First-principles data

HfO2 (C2/m)
functional: PBEsol
remark: doubtful: two programs disagree under PBEsol; without LO-TO splitting
maximum zone-center phonon frequency (no LO-TO splitting): 848 cm⁻¹
experiment: HfO2 (P21/c): highest zone-centre phonon 773 cm⁻¹ (Raman scattering)